Simulation summary

Cu₃Si in I4/mmm, No. 139; r2SCAN; wavenumber shift per unit pressure of the highest-lying mode: 3.8 cm-1/GPa; Grüneisen parameter γ_i of the highest-wavenumber mode: 2.13; minimum mode Grüneisen parameter for frequencies at or above 50 cm-1: 2.0; bulk modulus B: 162 GPa
Ba3Si6O12N2 in P-3; r2SCAN; wavenumber shift per unit pressure of the highest-lying mode: 1.6 cm-1/GPa; Grüneisen parameter γ_i of the highest-wavenumber mode: 0.12; minimum mode Grüneisen parameter for frequencies at or above 50 cm-1: -0.1; bulk modulus B: 75 GPa
HfVGe in I4/mmm; r2SCAN; wavenumber shift per unit pressure of the highest-lying mode: 3.5 cm-1/GPa; Grüneisen parameter γ_i of the highest-wavenumber mode: 1.67; minimum mode Grüneisen parameter for frequencies at or above 50 cm-1: 1.2; bulk modulus B: 140 GPa
LaY2TaO7 in Cmcm; r2SCAN; wavenumber shift per unit pressure of the highest-lying mode: 4.5 cm-1/GPa; Grüneisen parameter γ_i of the highest-wavenumber mode: 0.87; minimum mode Grüneisen parameter for frequencies at or above 50 cm-1: -0.3; bulk modulus B: 166 GPa
chalcopyrite AgGaS₂; r2SCAN; wavenumber shift per unit pressure of the highest-lying mode: 7.9 cm-1/GPa; Grüneisen parameter γ_i of the highest-wavenumber mode: 1.50; minimum mode Grüneisen parameter for frequencies at or above 50 cm-1: 0.47; bulk modulus B: 68 GPa [measured: bulk modulus 67 GPa (chalcopyrite)]
B₂₀Na₃ in Cmmm, No. 65; r2SCAN; wavenumber shift per unit pressure of the highest-lying mode: 12.6 cm-1/GPa; Grüneisen parameter γ_i of the highest-wavenumber mode: 1.48; minimum mode Grüneisen parameter for frequencies at or above 50 cm-1: -0.02; bulk modulus B: 149 GPa
HfMoP in P-62m; r2SCAN; wavenumber shift per unit pressure of the highest-lying mode: 3.4 cm-1/GPa; Grüneisen parameter γ_i of the highest-wavenumber mode: 1.80; minimum mode Grüneisen parameter for frequencies at or above 50 cm-1: 1.26; bulk modulus B: 215 GPa
Ag₂Sn₂Sr in I4/mmm, No. 139; r2SCAN; wavenumber shift per unit pressure of the highest-lying mode: 6.4 cm-1/GPa; Grüneisen parameter γ_i of the highest-wavenumber mode: 2.11; minimum mode Grüneisen parameter for frequencies at or above 50 cm-1: 1.8; bulk modulus B: 56 GPa
OZr₃ in P6₃22, No. 182; r2SCAN; wavenumber shift per unit pressure of the highest-lying mode: 5.9 cm-1/GPa; Grüneisen parameter γ_i of the highest-wavenumber mode: 1.96; minimum mode Grüneisen parameter for frequencies at or above 50 cm-1: 0.75; bulk modulus B: 141 GPa
rhombohedral Bi₂Se₃; r²SCAN+rVV10; wavenumber shift per unit pressure of the highest-lying mode: 3.1 cm-1/GPa; Grüneisen parameter γ_i of the highest-wavenumber mode: 0.53; minimum mode Grüneisen parameter for frequencies at or above 50 cm-1: 0.2; bulk modulus B: 31 GPa [measured: bulk modulus 53 GPa (rhombohedral tetradymite, 300 K, high-pressure powder XRD)]
Cs₂Pt₃Se₄ in Fmmm, No. 69; r²SCAN+rVV10; wavenumber shift per unit pressure of the highest-lying mode: 3.0 cm-1/GPa; Grüneisen parameter γ_i of the highest-wavenumber mode: 0.30; minimum mode Grüneisen parameter for frequencies at or above 50 cm-1: -0.3; bulk modulus B: 24 GPa
heazlewoodite (Ni₃S₂); r2SCAN; wavenumber shift per unit pressure of the highest-lying mode: 5.2 cm-1/GPa; Grüneisen parameter γ_i of the highest-wavenumber mode: 2.00; minimum mode Grüneisen parameter for frequencies at or above 50 cm-1: 1.23; bulk modulus B: 138 GPa
Bi₄GeSe₇ in P-3m1, No. 164; r²SCAN+rVV10; wavenumber shift per unit pressure of the highest-lying mode: 3.0 cm-1/GPa; Grüneisen parameter γ_i of the highest-wavenumber mode: 0.54; minimum mode Grüneisen parameter for frequencies at or above 50 cm-1: 0.2; bulk modulus B: 33 GPa
B₂Fe₂Tb in I4/mmm, No. 139; r2SCAN (remark: In frozen waves, with the same functional and other k-points, the mode nearest to the one at 322 cm⁻¹ lies at 306, so that frequency is doubtful); wavenumber shift per unit pressure of the highest-lying mode: 3.4 cm-1/GPa; Grüneisen parameter γ_i of the highest-wavenumber mode: 0.85; bulk modulus B: 135 GPa
Ga in Cmcm, No. 63; r2SCAN; wavenumber shift per unit pressure of the highest-lying mode: 5.8 cm-1/GPa; Grüneisen parameter γ_i of the highest-wavenumber mode: 1.89; minimum mode Grüneisen parameter for frequencies at or above 50 cm-1: 1.89; bulk modulus B: 61 GPa [measured: Ga (Cmce): bulk modulus 58 GPa (isothermal)]
Ag₂MgSiTe₄ in I-42m, No. 121; r²SCAN+rVV10; wavenumber shift per unit pressure of the highest-lying mode: 6.8 cm-1/GPa; Grüneisen parameter γ_i of the highest-wavenumber mode: 0.89; minimum mode Grüneisen parameter for frequencies at or above 50 cm-1: -0.7; bulk modulus B: 46 GPa